DFT results

| Crystal | Symmetry | Case | Functional | Average volume per atom [Å^3/atom] | measured |
|---|---|---|---|---|---|
| CdRuAs2 | R3m | - | GGA-PBEsol | 23.0 | - |
| Pb3C2Ge | P3m1 | at 6 GPa | PET-OMAD-S (machine-learned potential) | 20.3 | - |
| ordered Sc0.5In0.5N | C2/m | (001) biaxial strain, ε = +0.8% | PET-OMAD-S (machine-learned potential) | 12.0 | - |
| TaW | Cmmm | (001) biaxial strain, ε = +1.2% | GGA-PBEsol | 16.7 | - |
| PbTiO3 | I4/mcm | - | GGA-PBEsol | 12.1 | PbTiO3 (P4mm): volume 12.62 Å³/atom (298 K, diffraction) |
| ordered ZnS0.5Se0.5 | P3m1 | - | PET-OMat-S (machine-learned potential) | 21.9 | - |
| NaNiSe2 | C2/c | (001) biaxial strain, ε = -2% | GGA-PBEsol | 20.3 | - |
| TiPtS4 | P2/m | - | LDA | 17.5 | - |